Calculated properties

monoclinic Ge6Se5Te (space group C2/m, #12), under an applied pressure of 8 GPa by DFT (r2SCAN) -> longest distance from Ge to its first shell of neighbours 2.825 Å, change in volume -12.32 %
CsCl-type RuV by DFT (r2SCAN) -> lattice constant a 2.990 Å, density 9.441 g/cm³, mean distance to the nearest neighbour 2.590 Å [experiment: a = 2.99 Å (diffraction)]
trigonal Pt2RhRu5 (space group P3m1, #156), ε_[11-20] = +2.25%, uniaxial by PET-OMAD-S (machine-learned potential) -> volume 13.9 Å³/atom
B2 WMo (space group Pm-3m), +1% biaxial strain in the (001) plane by DFT (LDA) -> volume 15.4 Å³/atom
orthorhombic HgS2V (space group Pmc2_1, #26), alternating spin-up and spin-down (100) planes by rVV10 -> computed band gap 0.00 eV
orthorhombic PdSn4Sr (space group Cmcm, #63) by PET-OMAD-S (machine-learned potential) -> bulk modulus 57 GPa
rhombohedral BaO8P2Pb2 (space group R3m, #160) by OFR2 -> electron effective mass 0.79 m_e
monoclinic HfNb2TaW4 (space group C2/m, #12) by rMS-RPBEl -> density of states within about 0.2 eV of the Fermi level 0.946 states/eV per atom
hexagonal MoN2Nb (space group P-6m2, #187) by TM -> volume 10.4 Å³/atom
rhombohedral CaO4U by hybrid DFT (HSE06) -> computed smallest direct gap 4.170 eV, hole mass (harmonic mean over directions) 1.668 m_e
rhombohedral AgNiSiSr (space group R3m, #160) by DFT-PBEsol -> formation energy -0.31 eV/atom
Cu2CdO4 (space group I41/a) by HSEsol -> computed band gap 1.61 eV
orthorhombic C5H12Cl2N2Pd (space group P2_12_12_1, #19), under an applied pressure of 1.5 GPa by B3LYP -> computed band gap 4.05 eV
SbMnSe5 (space group P21/m) by rVV10 -> computed band gap 0.00 eV
VRuCoGa (space group F-43m) by SevenNet-l3i5 (machine-learned potential) -> shear modulus (Hill average) 24.18 GPa, Young's modulus (Hill average) 69.93 GPa, elastic constant C11 222.4 GPa, elastic constant C12 212.1 GPa, elastic constant C44 58.13 GPa, Poisson's ratio (Hill average) 0.446
BaRu2SbP (space group I4mm) by DFT (r2SCAN) -> computed band gap 0.00 eV
trigonal S5SnTeV2 (space group P3m1, #156), +1.5% biaxial (0001) strain at constant perpendicular cell length by r2SCAN+D3(BJ) -> density of states within about 0.2 eV of the Fermi level 0.168 states/eV per atom, spin polarisation near the Fermi level 80.31 %, largest spin moment on one atom 1.310 μB, energy relative to the unstrained cell 5.550 meV/atom, mean in-plane stress, positive in tension 2.866 GPa
tetragonal Ge2NiVZr2 (space group P-4m2, #115) by MACE-MPA-0 (machine-learned potential) -> formation energy -0.66 eV/atom
rhombohedral Ca4GeNi4Si3 (space group R3, #146) by HISS -> computed band gap 0.00 eV
monoclinic Ge7PbSeTe7 (space group Cm, #8), ε_[100] = -1.5%, uniaxial by DFT-PBEsol -> energy relative to the unstrained cell 0.726 meV/atom, uniaxial stress, positive in tension -0.543 GPa
orthorhombic MnTaV (space group Imma, #74) by SevenNet-l3i5 (machine-learned potential) -> formation energy -0.29 eV/atom
trigonal Al3As3BSb (space group P3m1, #156) by DFT (r2SCAN) -> density 4.093 g/cm³, mean distance to the nearest neighbour 2.361 Å, lattice constant a 3.942 Å, lattice constant c 13.21 Å, mean distance from the B site to its 4 nearest neighbours 2.301 Å
orthorhombic Co3RuSi8 (space group Cmmm, #65) by PET-OMat-S (machine-learned potential) -> bulk modulus 167 GPa
Er2CCl2 (space group P-3m1) by mBEEF -> magnetic moment 1.20 μB/atom
monoclinic AlAu3O6 (space group C2/m, #12), ε_[010] = +1%, uniaxial by hybrid DFT (HSE06) -> mean transverse strain -0.392 %
orthorhombic Ge6PbSi5 (space group C222, #21) by MN12-SX -> computed smallest direct gap 0.659 eV
monoclinic germanium(IV) oxide (space group P2_1/c, #14) by DFT-PBEsol -> density 4.084 g/cm³, mean distance to the nearest neighbour 1.746 Å, lattice constant a 9.111 Å, lattice constant b 8.198 Å, lattice constant c 9.115 Å, β of the conventional cell 91.40 ° [experiment: GeO2 (tetragonal, P42/mnm): density 6.28 g/cm³ (single crystal)]
tetragonal H4N2Yb (space group I4_1/amd, #141) by DFT (r2SCAN) (remark: 4f levels left out) -> computed band gap 2.90 eV
orthorhombic IrLaPd (space group Imma, #74), under biaxial strain of +3% in the (001) plane by hybrid DFT (HSE06) -> density of states within about 0.2 eV of the Fermi level 0.459 states/eV per atom, energy relative to the unstrained cell 12.25 meV/atom, mean in-plane stress, positive in tension 3.215 GPa
orthorhombic CoLaSi2 (space group Cmcm, #63) by HLE17 -> density of states within about 0.2 eV of the Fermi level 0.589 states/eV per atom, spin polarisation near the Fermi level 8.61 %, largest spin moment on one atom 0.783 μB
monoclinic NaSbTe2 (space group C2/c, #15) by DFT-PBEsol -> shear modulus (Hill average) 12.44 GPa, Young's modulus (Hill average) 31.27 GPa, Poisson's ratio (Hill average) 0.257, longitudinal speed of sound in a polycrystal 2.656 km/s, transverse speed of sound in a polycrystal 1.520 km/s, elastic Debye temperature 160.3 K
K3Na2Br5 (space group I4/mmm), on the lattice of K3In2Br5 by DFT-PBEsol -> electron effective mass 0.37 m_e